NaAgPuSe3 [Cmcm]
functional: r2SCAN+rVV10
average electron effective mass: 8.00 m_e

tetragonal Co2ZnGa [P4/mmm]
functional: r²SCAN
ε″ (interband, 0.5 eV): 24
ε″ (interband, 0.75 eV): 32
ε″ (interband, 1 eV): 31
ε″ (interband, 1.25 eV): 28
ε″ (interband, 1.5 eV): 27
ε″ (interband, 2 eV): 19

ScMg2CBi [P4/mmm]
functional: r²SCAN
remark: metallic, and in good metals electrons carry most of the heat
K/μ: 1.23
longitudinal speed of sound: 5.53 km/s
transverse elastic wave velocity vt: 3.46 km/s
Debye velocity: 3.81 km/s
TD: 430 K
κL,min: 1.0 W/m-K

triclinic Ba3La7Cr7Ti3O30 [P1]
functional: r2SCAN+U shifted to the HSE06 gap
index of refraction along b at a wavelength of 589 nm: 2.29
refractive index at 589 nm nearly normal to the ab plane: 2.30
refractive index nearly perpendicular to (100) at a wavelength of 589 nm: 2.31

monoclinic C6H12CuN2O4 [P21/c]
functional: r2SCAN+rVV10 shifted to the HSE06 gap
static refractive index n(0): 1.63
electronic contribution to the dielectric constant: 2.65
index of refraction n for 589 nm light: 1.65
optical anisotropy Δn in the long-wavelength limit: 0.147
Δn at 589 nm: 0.161
Abbe number (νd): 53

hexagonal Cu6AuZn [P-6m2]
functional: r²SCAN
unscreened Drude plasma frequency ħω_p: 7.70 eV
minimum Drude plasma frequency over polarization directions: 7.52 eV
plasmonic quality factor −ε1/ε2 at 633 nm: 1.3
absorptance averaged over the solar spectrum in the opaque limit: 22 %
daylight transmittance of a 10 nm film: 32 %
spectral width of the indefinite-permittivity range: 0.00 eV

rhombohedral Ba2Pt6InGa [R-3m]
functional: r²SCAN
C_abs/V of a small sphere in water (400–700 nm): 17 μm²/μm³
C_abs/V of a small sphere in water (700–1350 nm): 4.7 μm²/μm³

orthorhombic Ge2ON2 [Cmc21]
functional: r²SCAN
volume per atom: 13.1 Å³ per atom
experimental value: volume = 13.68 Å³/atom (diffraction)

orthorhombic CsRb2OCl [Amm2]
functional: r2SCAN+rVV10
number of electrons in occupied 5p states per Cs atom: 5.9
occupied Cs 5p band center relative to the valence band maximum: -9.35 eV
number of electrons in occupied 4p states per Rb atom: 6.0
occupied Rb 4p band center relative to the valence band maximum: -11.89 eV
number of electrons in occupied 2p states per O atom: 5.4
occupied O 2p band center relative to the valence band maximum: -0.69 eV

monoclinic MgHf2Ti3N6 [C2/m]
functional: r²SCAN
unscreened Drude plasma frequency ħω_p: 4.02 eV
minimum Drude plasma frequency over polarization directions: 3.41 eV
position of the lowest plasmon resonance: 14.89 eV
plasmonic quality factor −ε1/ε2 at 633 nm: 0.96
absorptance averaged over the solar spectrum in the opaque limit: 41 %
daylight transmittance of a 10 nm film: 63 %

trigonal Ba3Sc2HfO9 [P-3m1]
functional: r²SCAN
intraband plasma frequency: 1.76 eV
root-mean-square Fermi velocity: 1.88 ×10⁵ m/s
ρ0 × λ: 31.6 ×10⁻¹⁶ Ω m²
minimum plasma frequency: 1.38 eV
maximum plasma energy ħω_p: 1.92 eV
ρλ along the most favorable axis: 27.1 ×10⁻¹⁶ Ω m²

orthorhombic Ti2IBr2Cl [Pmn21]
functional: r2SCAN+U+rVV10
volume per atom: 28.9 Å³ per atom

orthorhombic EuF3 [Pnma]
functional: r²SCAN
me*[001]: 36 m_e

tetragonal ScMn2Pd5 [I4/mmm]
functional: r²SCAN
Sc 3d PDOS at EF (states/eV/Sc atom): 0.46
Mn 3d PDOS at EF (states/eV/Mn atom): 0.26
Pd 4d PDOS at EF (states/eV/Pd atom): 0.11

hexagonal Sr2Ga3Si [P-6m2]
functional: r²SCAN
average QTAIM charge of Sr: 1.37 e
average QTAIM charge of Ga: -0.62 e
average QTAIM charge of Si: -0.88 e

orthorhombic Ru6ZnSi5 [Immm]
functional: r²SCAN
intraband plasma frequency: 5.86 eV
root-mean-square Fermi velocity: 8.85 ×10⁵ m/s
ρ0 × λ: 13.2 ×10⁻¹⁶ Ω m²
minimum plasma frequency: 5.41 eV
maximum plasma energy ħω_p: 6.15 eV
ρλ along the most favorable axis: 12.1 ×10⁻¹⁶ Ω m²

tetragonal LaFeCoGe2 [I-4m2]
functional: r²SCAN
mean Fe spin magnetic moment including the spin polarization it induces: 2.58 Bohr magnetons
mean Co spin magnetic moment including the spin polarization it induces: 1.34 Bohr magnetons

monoclinic VW2Al8 [C2/m]
functional: r²SCAN
average QTAIM charge of V: -0.05 e
average QTAIM charge of W: -3.58 e
average QTAIM charge of Al: 0.90 e

monoclinic NaSbBr4 [C2/c]
functional: r2SCAN+rVV10
average electron effective mass: 1.30 m_e

monoclinic C12H17NS [P21]
functional: r2SCAN+rVV10
electron DOS mass mde: 7.4 m_e
effective density of states in the conduction band at 300 K: 5e+20 cm⁻³
CB1–CB2 separation: 0.00 eV
hole effective mass mp*: 5.1 m_e
valence-band density-of-states effective mass: 11 m_e
valence band effective density of states Nv at 300 K: 9.4e+20 cm⁻³

C10H12N2O10Zn2 [P21/c]
functional: r2SCAN+rVV10 shifted to the HSE06 gap
refractive index (589 nm, 13° from c): 1.61
index of refraction along b at a wavelength of 589 nm: 1.66
RI at 589 nm (vibration direction 55° from a): 1.70

monoclinic Zn3TeO6 [C2/c]
functional: r²SCAN
volume per atom: 11.3 Å³ per atom
experimental value: volume = 11.32 Å³/atom (293 K, diffraction)

tetragonal CeRuSi [P4/nmm]
functional: r²SCAN
volume per atom: 20.4 Å³ per atom
experimental value: volume = 20.24 Å³/atom (diffraction)

orthorhombic Ni3GeS [Pmc21]
functional: r²SCAN
number of electrons in occupied 3p states per S atom: 4.6
mean energy of the filled sulfur 3p states measured from the Fermi level: -5.56 eV